First-principles data

Within r2SCAN+rVV10, CaHfF6 [Fm-3m] is found to have a density of 3.62 g/cm³ and a cohesive energy of 5.92 eV/atom.

Rh₆Au₆Co₇Ag₇O₂₆ [R-3] was studied in r2SCAN+U, where its bulk modulus equals 184 GPa.

K₂US₄ (potassium uranium sulfide) [I4/mmm] was studied in r2SCAN with independent particles and HSE06's gap, where absorption reaches 1 per μm, where its photon energy at which absorption reaches 1 per μm equals 1.45 eV.

Hf7TiO16 [F-43m] was studied in DFT (PBEsol), where its bulk modulus equals 234 GPa.

Within r2SCAN meta-GGA, TlTiS₂ (thallium titanium sulfide) [P6₃/mmc] is found to have a net magnetic moment of 0.0 μB/atom.

Within r2SCAN, static, by perturbation theory, PON (phosphoryl nitride) [Cc] is found to have a largest static d for like polarisations of 3.59 pm/V and a powder-averaged static d of 2.16 pm/V.

Within r2SCAN meta-GGA, a (100)-oriented surface of BaLa₂S₄ (barium lanthanum sulfide) [I-42d] (remark: perhaps lowered by a distortion) is found to have a surface energy of 0.7 J/m2.

Within r2SCAN+rVV10, 2H-NbLiS₂ is found to have a volume of 16 Å³/atom. Experiment gives it a volume of 15.49 Å³/atom (diffraction).

Within r2SCAN meta-GGA, Al₂Au₂SrBa₂O₅ [I2₁2₁2₁] (temperature: 300) is found to have a lattice thermal conductivity along c at 300 K by the Boltzmann equation in r2SCAN of 0.78 W/(m K).

cubic perovskite SrFeO3 [Pm-3m] was studied in r2SCAN meta-GGA, where its shear modulus equals 105 GPa and its Young's modulus equals 256 GPa.

SnZnHg₂Cs₂Sb₄ [C222] was studied in HSE06 hybrid DFT, where its volume equals 39 Å³/atom.

Within r2SCAN meta-GGA, Ga₁₁O₁₅N [P1] is found to have a lattice thermal conductivity in its best direction at 300 K by the Boltzmann equation in r2SCAN of 14.33 W/(m K).

Cs₂GaP (cesium gallium phosphide) [Fmmm] was studied in r2SCAN meta-GGA, where its shear modulus equals 6 GPa and its Young's modulus equals 16 GPa.

Si₃O₆I [C2/m] (spin polarisation off) was studied in r2SCAN+rVV10, where its density equals 2.58 g/cm³ and its cohesive energy equals 5.99 eV/atom.

Within r2SCAN meta-GGA, RbAlSn₂Ge₃ (rubidium aluminum tin germanide) [P4₂/mmc] is found to have a formation energy of -0.1 eV/atom.

ReO₂ (rhenium(IV) oxide) [Pbcn] was studied in DFT-LDA, where its shear modulus equals 170 GPa and its Young's modulus equals 434 GPa.